compound & symmetry & system & expt. & method & volume [Å^3/atom] \\
\hline
barium fluorozirconate & R3̄, rhombohedral & - & BaZrF6 (Cmme): volume 15.02 Å³/atom (293 K, diffraction) & r2SCAN meta-GGA & 15 \\
ZrCuAs2 & P4/nmm & - & - & r2SCAN meta-GGA & 17 \\
SrCe4Rh5 & Cmcm & - & - & GGA-PBE & 23 \\
AuOF & P2₁2₁2₁, orthorhombic & - & - & r2SCAN+D4 & 14 \\
LaRhSb & Pnma, orthorhombic & - & - & r2SCAN+rVV10 & 23 \\
BaAu & P6̄m2, hexagonal & - & BaAu (Pnma): volume 32.83 Å³/atom (diffraction) & GGA-PBE & 38 \\
Ni₃Ag₂Ge & P1̄, triclinic & non-spin-polarized & - & r2SCAN+rVV10 & 13 \\
YBiF₆ & Pmn2₁, orthorhombic & - & - & r2SCAN meta-GGA & 13 \\
actinium sesquioxide & P3̄m1, trigonal & - & volume 18.16 Å³/atom (diffraction) & r2SCAN meta-GGA & 18 \\
BiSbBr₆ & R3, rhombohedral & - & - & optB86b-vdW & 34 \\
IrCu₄Zn & Cmmm, orthorhombic & - & - & r2SCAN meta-GGA & 12 \\
sodium yttrium chloride & R3̄, rhombohedral & - & Na3YCl6 (P21/c): volume 25.23 Å³/atom (293 K, diffraction) & r2SCAN+rVV10 & 26 \\